Calculations on tetragonal HgBa2Ca2Zn3O8 (P4/mmm) with PBEsol yield a formation energy of -1.96 eV/atom.
Calculations on orthorhombic TaNb2N3 (Pmn2_1) (-1.6% biaxial strain in the (001) plane) with r2SCAN yield a density of states within about 0.4 eV of the Fermi level of 0.084 states/eV per atom and a mean in-plane stress, positive in tension of -13.05 GPa.
Calculations on ZnTlGe (P63mc) with PET-MAD-S 1.6 (machine-learned potential) yield an elastic constant C44 of 1.92 GPa.
With PET-OMAD-S (machine-learned potential), we obtain for cubic LiPt2 (Fd-3m) (remark: without LO-TO splitting) a highest zone-center phonon of 283 cm-1.
Calculations on hexagonal W3MoS8 (P-6m2) (+0.5% uniaxial strain along [1-100]) with PBE+D3(BJ) yield an energy relative to the unstrained cell of 0.315 meV/atom and a uniaxial stress, positive in tension of 1.157 GPa.
Calculations on high quartz (SiO2) (-3% biaxial strain in the (0001) plane) with HSE06@PBE yield a calculated smallest direct gap of 7.488 eV. Experiment gives unstrained SiO2 (P42/mnm) an optical gap of 8.75 eV (single crystal, 290 K, optical absorption threshold).
Calculations on NiCu (Pm-3m) with PBE (remark: doubtful) yield a density of states within about 0.2 eV of the Fermi level of 1.214 states/eV per atom and a spin polarisation near the Fermi level of -44.52 %.
Calculations on hexagonal InP (P6_3mc) (on the lattice of InAs) with PBE (remark: doubtful) yield an elastic constant C44 of 23.23 GPa, a Poisson's ratio (Hill average) of 0.176, a longitudinal speed of sound in a polycrystal of 4.095 km/s, a transverse speed of sound in a polycrystal of 2.567 km/s and an elastic Debye temperature of 271.9 K. In experiments on unstrained InP (F-43m), the Poisson's ratio is 0.36, the longitudinal speed of sound is 5.13 km/s and the transverse speed of sound is 3.1 km/s. In experiments on unstrained InP (zincblende, F-43m), the Debye temperature is 420 K (273 K, calorimetric).